Task: estimate the r²SCAN result for cubic titanium disulphide in Fd-3m, cubic.
Answer: bulk modulus B_0 54 GPa
In the lab, TiS2 (P-3m1) shows a bulk modulus of 45.9 GPa (by x-ray diffraction under pressure).